ordered Ga2Te2.5Se0.5 in Cm / HSE06+D3(BJ) / calculated energy band gap: 0.8 eV
Te2As2S in R-3m / rev-vdW-DF2 / calculated energy band gap: 0.5 eV
NaLiTeO4 in I-4, ε_[110] = +0.8%, uniaxial / HSE06 hybrid DFT / calculated energy band gap: 4.8 eV
ScZrRuIr in F-43m / sX-LDA / calculated energy band gap: 0.0 eV
LuZrGe in P4/nmm, in the unit cell of ScZrGe / r2SCAN+D3(BJ)-ATM / calculated energy band gap: 0.0 eV
Ga4BAs5 in I-4m2, +2% uniaxial strain along [100], other dimensions held / r2SCAN meta-GGA / calculated energy band gap: 0.6 eV
SnHf3CGe3 in P3m1 / HISS+SOC / calculated energy band gap: 0.0 eV
Cu2SiS3 in Imm2, biaxial ε∥ = -1.5%, (010) plane / HSE06 hybrid DFT / calculated energy band gap: 1.3 eV; vs experiment: unstrained Cu2SiS3 (phase not stated): band gap = 2.56 eV
delafossite ScCuO2 in R-3m / WC / calculated energy band gap: 2.2 eV; vs experiment: optical gap = 3.88 eV (3-layer polytype, powder, UV-vis absorption spectra)
CuNbO3 in C2/m, (001) in-plane biaxial strain of +2.4%, no out-of-plane cell relaxation / r2SCAN+D3(BJ) / calculated energy band gap: 1.1 eV; vs experiment: unstrained CuNbO3 (C2/m): band gap = 2.0 eV
HInS2 in R3m / DFT (PBEsol) / calculated energy band gap: 1.8 eV
HfS (hafnium monosulfide) in P6_3/mmc / WC / calculated energy band gap: 0.0 eV
AlNbO4 (aluminum niobate) in F-43m / optB88-vdW / calculated energy band gap: 4.7 eV
AuCu5Sn2 in I4/mmm / r2SCAN meta-GGA / calculated energy band gap: 0.0 eV
Y4C2SbP in P-6m2 / HSE06 hybrid DFT / calculated energy band gap: 0.0 eV
BaSr2Mg in P4/mmm, in the unit cell of BaSr2Zn / HSE06 hybrid DFT / calculated energy band gap: 0.0 eV
TiAu5 in P-62m / HSE06 hybrid DFT / calculated energy band gap: 0.0 eV
ScIn2AlN4 in C2/m / PBE0-1/3 / calculated energy band gap: 4.0 eV
Sr2Bi2O2Te3 in C2/m / DFT (PBEsol) / calculated energy band gap: 0.8 eV
Al3PNSb in P3m1 / r2SCAN meta-GGA / calculated energy band gap: 0.0 eV
InCl2Br in Cm / B1WC / calculated energy band gap: 4.3 eV
KMg4SbBi2 in P4/mmm, ε_[001] = +0.8%, uniaxial / HSE06 hybrid DFT / calculated energy band gap: 1.2 eV
TiNb3C4 in Pm-3m / DFT-LDA / calculated energy band gap: 0.0 eV
TiNb2Sb in Ama2 / N12-SX / calculated energy band gap: 0.0 eV
Rh2PdZn3 in P4/mmm, biaxial ε∥ = +0.5%, (100) plane / HSE06 hybrid DFT / calculated energy band gap: 0.0 eV
Y2AlN3 in Immm, +1.6% biaxial strain in the (010) plane / DFT (PBEsol) / calculated energy band gap: 0.5 eV
Zn4S2SeTe in Pm, -1.6% uniaxial strain along [100] / WC / calculated energy band gap: 0.9 eV
BeZn3Se3Te in P3m1 / r2SCAN meta-GGA / calculated energy band gap: 1.2 eV
TiCo2In in Fm-3m / PBEsol+DMFT / calculated energy band gap: 0.0 eV
Ta3Nb3As3Sb2P in C2, at p = 6 GPa / DFT-LDA / calculated energy band gap: 0.0 eV
ordered Rb1.25Li0.75O in P-43m / HSE06 hybrid DFT / calculated energy band gap: 2.8 eV
Cs2LiBiBr6 in Fm-3m / evGW0@PBEsol / calculated energy band gap: 4.6 eV